formula, space group, system, observed, functional, remark, theoretical smallest direct gap [eV]
CdPtF6, No. 148, at the lattice parameters of ZnPtF6, -, HSEsol, -, 4.385
tetragonal perovskite BaTiO3, -, "-3.6% equibiaxial strain in (001), other strain components zero", "unstrained BaTiO3 (P4mm): smallest direct gap = 3.05 eV (298 K, optical absorption)", RPBE, -, 2.599
cubic perovskite RbPbCl3, No. 221, 2 GPa, -, GLLB-SC, -, 2.990
H-LaBO3, P21/m, -, -, PBEsol, -, 4.361
Ag5Cl4Br, C2/m, -1.5% biaxial strain in the (001) plane, -, GFN1-xTB (tight binding), -, 1.857
B2NP, Cmm2, -, -, PBE+D3(BJ), -, 0.914
HfSnSSe3, -, two-dimensional structure, -, HSEsol, "doubtful: the step to a band edge, which was taken from another method's bands, may not hold here", 1.150
TaNO, No. 12, "[001], [010] shear strain component = +2.25%", "unstrained TaNO (C2/m): smallest direct gap = 2.59 eV (powder, optical)", PBE0@PBE, -, 4.410